First-principles data

[GGA-PBEsol] GaN3Sc2 (P2_1/m): volume = 10.6 Å³ per atom
[GAM] AlGa2InSb4 (R3m): volume = 33.1 Å³ per atom
[revTPSS] C4MoW3 (P-6m2): volume = 10.4 Å³ per atom
[MACE-MPA-0 (machine-learned potential)] AgAuInMg (F-43m): volume = 19.1 Å³ per atom
[GFN1-xTB (tight binding)] Al2As4BGa (Amm2): volume = 20.0 Å³ per atom
[BEEF-vdW] AlB2N3 (Imm2), at a pressure of 2 GPa: volume = 7.3 Å³ per atom
[LDA] Al4Ge (I4/m): volume = 16.3 Å³ per atom
[HSE] CsPSSe2 (Immm): volume = 35.9 Å³ per atom
[CHGNet 0.3.0 (machine-learned potential)] zinc-blende BP (F-43m), -1% uniaxial strain along [110]: volume = 11.7 Å³ per atom [observed: unstrained BP (F-43m): volume = 11.68 Å³/atom (diffraction)]
[PET-OMat-S (machine-learned potential)] Pt3Ti5 (P4/mmm): volume = 16.0 Å³ per atom
[r²SCAN] Hg4Zn2SeTe5 (Cm): volume = 32.0 Å³ per atom
[PET-OMAD-S (machine-learned potential)] GeMg2SiSr2 (P4mm): volume = 25.3 Å³ per atom